First-principles data

LiCl (11-20) surface in P63mc, no. 186, film 13.7 angstroms in thickness by DFT-PBE → calculated band gap 5.87 eV; vs experiment: bulk LiCl (Fm-3m): band gap 9.4 eV
NbSnS4 in P2/m, no. 10, sheet, N = 2 layers by PBE+D3(BJ) → work function 5.72 eV